{"formula": "YAl2GaO6", "sg": "R3, rhombohedral", "xc": "SevenNet-l3i5 (machine-learned potential)", "elastic constant C44 [GPa]": 72.62, "ν (Hill average)": 0.300, "longitudinal sound velocity vl (polycrystalline) [km s⁻¹]": 7.512, "transverse sound velocity vt of the polycrystalline aggregate [km s⁻¹]": 4.016, "Debye temperature derived from elastic moduli [K]": 612.2}
{"formula": "HfSiC2", "sg": "R3m", "xc": "PET-OMat-S (machine-learned potential)", "remark": "doubtful: the cell is unstable against strain in DFT", "elastic constant C44 [GPa]": 20.65, "ν (Hill average)": 0.349}
{"formula": "MgGeN2", "sg": "P-6m2, hexagonal", "xc": "MACE-MPA-0 (machine-learned potential)", "elastic constant C44 [GPa]": 125.6}
{"formula": "V3C2F", "sg": "P-4m2, tetragonal", "xc": "PET-OMat-S (machine-learned potential)", "elastic constant C44 [GPa]": 70.74}
{"formula": "Mg3P2", "sg": "P-3m1", "xc": "PET-OMat-S (machine-learned potential)", "elastic constant C44 [GPa]": 28.82, "ν (Hill average)": 0.312, "longitudinal sound velocity vl (polycrystalline) [km s⁻¹]": 6.521, "transverse sound velocity vt of the polycrystalline aggregate [km s⁻¹]": 3.405, "Debye temperature derived from elastic moduli [K]": 420.4}
{"formula": "TiSiO4", "sg": "P-42_1m, tetragonal", "xc": "MACE-MPA-0 (machine-learned potential)", "elastic constant C44 [GPa]": 158.9, "ν (Hill average)": 0.247, "longitudinal sound velocity vl (polycrystalline) [km s⁻¹]": 10.36, "transverse sound velocity vt of the polycrystalline aggregate [km s⁻¹]": 6.008, "Debye temperature derived from elastic moduli [K]": 946.9}
{"formula": "PbSrSn2O6", "sg": "P4/mmm, tetragonal", "xc": "MACE-MPA-0 (machine-learned potential)", "elastic constant C44 [GPa]": 76.48, "ν (Hill average)": 0.256, "longitudinal sound velocity vl (polycrystalline) [km s⁻¹]": 5.766, "transverse sound velocity vt of the polycrystalline aggregate [km s⁻¹]": 3.300, "Debye temperature derived from elastic moduli [K]": 454.1}
{"formula": "Mn6NiAlC2", "sg": "P4/mmm, tetragonal", "xc": "PET-OMat-S (machine-learned potential)", "elastic constant C44 [GPa]": 64.09}
{"formula": "Hf2Zr2NbN5", "sg": "R3m, rhombohedral", "xc": "SevenNet-0 (machine-learned potential)", "elastic constant C44 [GPa]": 123.1, "ν (Hill average)": 0.354, "longitudinal sound velocity vl (polycrystalline) [km s⁻¹]": 6.355, "transverse sound velocity vt of the polycrystalline aggregate [km s⁻¹]": 3.018, "Debye temperature derived from elastic moduli [K]": 443.7}
{"formula": "Mn2Fe2PdNi3", "sg": "P4mm, tetragonal", "xc": "PET-OMat-S (machine-learned potential)", "elastic constant C44 [GPa]": 97.35}
{"formula": "Ru4Ge3Si", "sg": "R3, rhombohedral", "xc": "PET-OMat-S (machine-learned potential)", "elastic constant C44 [GPa]": 63.10, "ν (Hill average)": 0.311, "longitudinal sound velocity vl (polycrystalline) [km s⁻¹]": 5.353, "transverse sound velocity vt of the polycrystalline aggregate [km s⁻¹]": 2.804, "Debye temperature derived from elastic moduli [K]": 384.8}
{"formula": "PtAg3", "sg": "Pm-3m", "xc": "rev-vdW-DF2", "elastic constant C44 [GPa]": 56.66, "ν (Hill average)": 0.368, "longitudinal sound velocity vl (polycrystalline) [km s⁻¹]": 3.781, "transverse sound velocity vt of the polycrystalline aggregate [km s⁻¹]": 1.729, "Debye temperature derived from elastic moduli [K]": 225.8}
{"formula": "TiMo3Fe8", "sg": "P3m1, trigonal", "xc": "PET-OMat-S (machine-learned potential)", "elastic constant C44 [GPa]": 74.29}
{"formula": "Sn3P4", "sg": "P6_3/m, hexagonal", "xc": "DFT (LDA)", "elastic constant C44 [GPa]": 13.40}
{"formula": "W", "xc": "LAK", "elastic constant C44 [GPa]": 140.0, "ν (Hill average)": 0.287, "longitudinal sound velocity vl (polycrystalline) [km s⁻¹]": 5.200, "transverse sound velocity vt of the polycrystalline aggregate [km s⁻¹]": 2.840, "Debye temperature derived from elastic moduli [K]": 373.0, "experiment": "C44 = 160.83 GPa (cubic, single crystal, 297 K), Poisson's ratio = 0.27 (polycrystal, 298 K, typical value, isotropic), longitudinal speed of sound = 5410 m/s (polycrystal, drawn), transverse speed of sound = 2.909 km/s (cubic, 0 K), Debye temperature = 310 K (approximate value)"}
{"formula": "IrCu7", "sg": "P4/mmm, tetragonal", "xc": "SevenNet-l3i5 (machine-learned potential)", "elastic constant C44 [GPa]": 72.85}
{"formula": "Zr4TiO10", "sg": "R-3m, rhombohedral", "xc": "rigid-ion Morse (force field)", "elastic constant C44 [GPa]": 223.4, "ν (Hill average)": 0.291, "longitudinal sound velocity vl (polycrystalline) [km s⁻¹]": 8.958, "transverse sound velocity vt of the polycrystalline aggregate [km s⁻¹]": 4.863, "Debye temperature derived from elastic moduli [K]": 730.4}
{"formula": "TlAlSSe", "sg": "R3m, rhombohedral", "xc": "SevenNet-l3i5 (machine-learned potential)", "elastic constant C44 [GPa]": 17.33, "ν (Hill average)": 0.304, "longitudinal sound velocity vl (polycrystalline) [km s⁻¹]": 3.446, "transverse sound velocity vt of the polycrystalline aggregate [km s⁻¹]": 1.827, "Debye temperature derived from elastic moduli [K]": 214.3}
{"formula": "NbGeC2", "sg": "P3m1, trigonal", "xc": "MACE-MPA-0 (machine-learned potential)", "elastic constant C44 [GPa]": 22.39}
{"formula": "wurtzite CdO", "sg": "P6_3mc, hexagonal", "xc": "DFT (LDA)", "elastic constant C44 [GPa]": 17.56, "ν (Hill average)": 0.436, "longitudinal sound velocity vl (polycrystalline) [km s⁻¹]": 4.396, "transverse sound velocity vt of the polycrystalline aggregate [km s⁻¹]": 1.476, "Debye temperature derived from elastic moduli [K]": 200.9, "experiment": "CdO (Fm-3m): Debye temperature = 450 K"}
{"formula": "Cs5Cd2As3", "sg": "I4/mmm, tetragonal", "xc": "PET-OMat-S (machine-learned potential)", "elastic constant C44 [GPa]": 7.94, "ν (Hill average)": 0.311}
{"formula": "MnFeCu3Ni3", "sg": "P-4m2, tetragonal", "xc": "PET-OMat-S (machine-learned potential)", "elastic constant C44 [GPa]": 95.20, "ν (Hill average)": 0.318, "longitudinal sound velocity vl (polycrystalline) [km s⁻¹]": 5.267, "transverse sound velocity vt of the polycrystalline aggregate [km s⁻¹]": 2.719, "Debye temperature derived from elastic moduli [K]": 399.8}
{"formula": "NiO", "sg": "R-3m, rhombohedral", "xc": "PBE+U", "elastic constant C44 [GPa]": 117.5, "max. atomic spin moment ms [Bohr magnetons]": 1.710, "ν (Hill average)": 0.270, "longitudinal sound velocity vl (polycrystalline) [km s⁻¹]": 7.276, "transverse sound velocity vt of the polycrystalline aggregate [km s⁻¹]": 4.083, "Debye temperature derived from elastic moduli [K]": 637.4, "experiment": "ordered moment = 1.8 μB (NaCl type, rhombohedrally distorted, for Ni), Poisson's ratio = 0.28 (single crystal, 298 K, Voigt-Reuss-Hill average of measured pseudocubic elastic constants), longitudinal speed of sound = 6.58 km/s (trigonal, single crystal, 296 K, Hill average from single-crystal constants, ultrasonic pulse), transverse speed of sound = 3.614 km/s (trigonal, single crystal, 300 K, Hill average from single-crystal constants, ultrasonic pulse), Debye temperature = 579.2 K (trigonal, single crystal, 296 K, from elastic constants, ultrasonic pulse)"}
{"formula": "Ga6PAs5", "sg": "P3m1, trigonal", "xc": "PET-OMat-S (machine-learned potential)", "elastic constant C44 [GPa]": 35.31, "ν (Hill average)": 0.237, "empirically estimated Vickers hardness [GPa]": 5.986, "longitudinal sound velocity vl (polycrystalline) [km s⁻¹]": 4.848, "transverse sound velocity vt of the polycrystalline aggregate [km s⁻¹]": 2.847, "Debye temperature derived from elastic moduli [K]": 328.9}